Calculated properties

RbMgCrCl6 (P312, #149) (ferromagnetic (10-10) sheets with alternating magnetization) was studied in HSE06, where its net magnetic moment μ equals 0.00 μB/atom.
Within HSE06, MgCdCo2Ni2In2 (P-4m2, #115) (under 6 GPa) is found to have a net magnetic moment μ of 0.42 μB/atom.
monoclinic Cr5Te8 was studied in r²SCAN, where its net magnetic moment μ equals 1.11 μB/atom. Measurements on CrTe1.6 (alloy, C2/m) find a saturation moment per atom of 0.9231 μB (saturation magnetization).
Within r²SCAN, CrPt3 (P63/mmc) (spins up-down-up-down) is found to have a net magnetic moment μ of 0.00 μB/atom. Measurements on Cr0.25Pt0.75 (Pm-3m) find a saturation moment per atom of 0.63 μB (spontaneous magnetization).
Within WC, Au4CoSn2S7 (C2) (remark: not the ground state) is found to have a net magnetic moment μ of 0.21 μB/atom.
MnCo2B4 (Immm, #71) was studied in r²SCAN+rVV10, where its net magnetic moment μ equals 0.30 μB/atom.
Within HSE06, ZrV2O6 (Cm, #8) (ferromagnetic alignment) is found to have a net magnetic moment μ of 0.22 μB/atom.
FeGe2F6 (P-1, #2) ((001)-plane biaxial strain: -2%) was studied in HSE06, where its net magnetic moment μ equals 0.44 μB/atom.